Computed values

TiTaRe2 (Pmmm) by DFT (LDA) → DOS within ~0.2 eV of E_F 0.516 states/eV per atom, ⟨v_F⟩ 6.106 10⁵ m/s
V2In (I4/mmm) by TPSS → DOS within ~0.2 eV of E_F 0.716 states/eV per atom, ⟨v_F⟩ 3.417 10⁵ m/s
Cd4S2SeTe (I-4) by rSCAN → volume per atom 28.5 Å3/atom
FeNiAl2 (P4/mmm) by DFT (r2SCAN) (remark: without LO-TO splitting) → highest Γ-point phonon frequency 405 cm^-1
In5GaP2Sb4 (Cm) by r²SCAN+D3(BJ) → ΔH_f -0.22 eV per atom
RbBrF6 (R-3m), cell parameters taken from KBrF6 by hybrid DFT (HSE06) → calculated direct band gap 5.369 eV
Ga2Te5 (I4/m), +0.75% uniaxial strain along [100] by TASK → calculated bandgap 1.74 eV; vs observed: Ga2Te5 (I4/m): smallest direct gap 1.36 eV (film, optical absorption corrected for scattering)
Ta4AlGa3B4 (Cm) by SCAN → DOS within ~0.4 eV of E_F 0.335 states/eV per atom
CrNbC2 (Pmm2) by hybrid DFT (HSE06) → lowest zone-centre optic mode frequency (negative when imaginary) 213.8 cm^-1
Mg4Au2In (R-3m) by r²SCAN+SOC → DOS within ~0.2 eV of E_F 0.321 states/eV per atom
Cs6H4IBr (C2/m) by DFT (PBEsol) → Voigt–Reuss–Hill shear modulus 5.98 GPa, Young's modulus (Voigt–Reuss–Hill average) 14.77 GPa, maximum zone-centre phonon frequency ω_max of the modelled cell 628.6 cm^-1, mixing energy relative to Cs3H2Br and Cs3H2I in the P-3m1 structure 2.471 meV per atom, ν_VRH 0.234, polycrystalline longitudinal sound velocity 2.143 km s⁻¹
SrCaPb2O6 (Pmc21), on the lattice of SrCaTi2O6 by Hartree-Fock → calculated bandgap 10.49 eV
Rb4Au4SeS3 (Imm2) by PET-OMAD-S (machine-learned potential) → transverse acoustic velocity v_T in polycrystalline form 1.060 km s⁻¹, Debye characteristic temperature from elastic data 113.5 K
BaMgSe2 (Pmmn) by r²SCAN+SOC → hole conductivity effective mass (directional harmonic mean) 0.520 m_0
LiAgPb2I6 (R3), external pressure of 2 GPa by hybrid DFT (HSE06) → calculated bandgap 3.18 eV
HfTaNi4Si4 (Cmmm), external pressure of 20 GPa by PET-OMAD-S (machine-learned potential) → volume per atom 11.8 Å3/atom
Cd4ZnS4Se (R3m), +1.2% (0001) biaxial strain by Stillinger-Weber (force field) → volume per atom 24.8 Å3/atom
Ni3InSi2 (P6/mmm) by DFT (r2SCAN) → ΔH_f -0.39 eV per atom
MgV4InN2 (P-6m2) by PET-MAD-S 1.6 (machine-learned potential) → Voigt–Reuss–Hill shear modulus 62.33 GPa, Young's modulus (Voigt–Reuss–Hill average) 159.7 GPa, C11 189.2 GPa, C12 61.41 GPa, C13 94.71 GPa, C33 229.4 GPa
Pt4Pd3Al (I4/mmm) by r²SCAN+D3(BJ)-ATM+SOC → volume per atom 14.7 Å3/atom
Sr2ScSbO6 (R-3) by DFT (r2SCAN) (remark: without LO-TO splitting) → highest Γ-point phonon frequency 786 cm^-1
SrMg2H6 (P4/mmm), external pressure of 4 GPa by DFT (r2SCAN) → calculated bandgap 3.22 eV
CuGa3As2Se2 (P-4m2), at 3 GPa by PET-MAD-S 1.6 (machine-learned potential) → lowest zone-centre optic mode frequency (negative when imaginary) 56.60 cm^-1
MoPt2 (Immm), -1.6% (100) biaxial strain by MEAM (force field) → volume per atom 14.6 Å3/atom; vs observed: unstrained MoPt2 (Immm): volume 15.06 Å³/atom (diffraction)